DFT results

compound & symmetry & case & expt. & functional & remark & result \\
\hline
KTaO$_3$ & Pm$\bar{3}$m, cubic & +2.4% (111) biaxial strain & - & DFT-PBEsol & doubtful & lowest zone-centre optic mode frequency (negative when imaginary) -90.83 1/cm \\
matlockite-type BiOBr & - & +0.75% strain applied along the [100] axis & unstrained BiOBr (P4/nmm): volume 20.64 Å³/atom (diffraction) & MACE-MPA-0+D3(BJ) (machine-learned potential) & - & V/N 20.7 Å^3/atom \\
ordered In$_{0.5}$Al$_{0.5}$BN$_2$ & P3m1, trigonal & - & - & PW91 & - & electron band mass 0.48 m_e \\
HfWCSi & R3m, rhombohedral & -3% (0001) biaxial strain, out-of-plane dimension fixed & - & DFT (LDA) & - & density of states within about 0.2 eV of the Fermi energy 0.503 states/eV per atom; avg. Fermi velocity v$_F$ 4.078 10⁵ m/s \\
YSc$_4$N$_5$ & C2/m, monoclinic & - & - & PET-OMAD-S (machine-learned potential) & - & V/N 11.8 Å^3/atom \\
RbYS$_2$ & R$\bar{3}$m, rhombohedral & - & RbYS2 (R-3m): band gap 4.04 eV (doped, band edge in photoluminescence excitation) & DFT (LDA) & - & calculated band gap 2.00 eV \\
BeCdSi$_2$P$_4$ & I$\bar{4}$, tetragonal & pressure: 4 GPa & - & DFT-PBE & - & low-frequency dielectric constant 12.1 \\
HfZrSiO$_6$ & P3m1, trigonal & lattice parameters set to HfZrTiO$_6$ values & - & DFT-r2SCAN & - & calculated direct gap E$_g$,dir 2.906 eV \\